{"compound": "rhombohedral In4SnS8", "space_group": "R3m, no. 160", "method": "r²SCAN", "modulus of elasticity in shear [GPa]": 22.4, "E-modulus [GPa]": 59.2, "lateral contraction ratio ν": 0.32, "density [g/cc]": 4.48, "bulk modulus under hydrostatic loading [GPa]": 55.9, "elastic anisotropy (universal index)": 1.7}
{"compound": "trigonal La2NF2", "space_group": "P-3m1, no. 164", "method": "r2SCAN+rVV10", "modulus of elasticity in shear [GPa]": 48.3, "E-modulus [GPa]": 127, "lateral contraction ratio ν": 0.31, "density [g/cc]": 6.48, "bulk modulus under hydrostatic loading [GPa]": 111, "elastic anisotropy (universal index)": 0.18}
{"compound": "triclinic VO2", "space_group": "P1, no. 1", "method": "r2SCAN+U", "modulus of elasticity in shear [GPa]": 85.9, "E-modulus [GPa]": 218, "lateral contraction ratio ν": 0.27, "density [g/cc]": 4.52, "bulk modulus under hydrostatic loading [GPa]": 152, "elastic anisotropy (universal index)": 0.22, "expt.": "VO2 (monoclinic M1, P21/c): bulk modulus = 194 GPa (single crystal, 300 K, single-crystal XRD equation of state); VO2 (monoclinic, P21/c): density = 4.65 g/cm³ (X-ray density)"}
{"compound": "LaIr4Zn8", "space_group": "I4/mmm", "method": "r²SCAN", "modulus of elasticity in shear [GPa]": 57.6, "E-modulus [GPa]": 152, "lateral contraction ratio ν": 0.32, "density [g/cc]": 11.5, "bulk modulus under hydrostatic loading [GPa]": 142, "elastic anisotropy (universal index)": 1.9}
{"compound": "triclinic C12H12Br2CdN2O2", "space_group": "P-1, no. 2", "method": "r2SCAN+rVV10", "modulus of elasticity in shear [GPa]": 11.3, "E-modulus [GPa]": 28.9, "lateral contraction ratio ν": 0.28, "density [g/cc]": 2.59, "bulk modulus under hydrostatic loading [GPa]": 19.6, "elastic anisotropy (universal index)": 2.9}
{"compound": "orthorhombic Zr3B4", "space_group": "Immm, no. 71", "method": "r²SCAN", "modulus of elasticity in shear [GPa]": 169, "E-modulus [GPa]": 395, "lateral contraction ratio ν": 0.17, "density [g/cc]": 6.20, "bulk modulus under hydrostatic loading [GPa]": 196, "elastic anisotropy (universal index)": 0.11}
{"compound": "cubic Nb6IrSn", "space_group": "Pm-3, no. 200", "method": "r²SCAN", "modulus of elasticity in shear [GPa]": 85.5, "E-modulus [GPa]": 224, "lateral contraction ratio ν": 0.31, "density [g/cc]": 10.1, "bulk modulus under hydrostatic loading [GPa]": 197, "elastic anisotropy (universal index)": 0.34}
{"compound": "tetragonal Ag2NiVSe4", "space_group": "P-42m, no. 111", "method": "r2SCAN+rVV10", "modulus of elasticity in shear [GPa]": 10.2, "E-modulus [GPa]": 27.4, "lateral contraction ratio ν": 0.35, "density [g/cc]": 5.28, "bulk modulus under hydrostatic loading [GPa]": 29.3, "elastic anisotropy (universal index)": 2.1}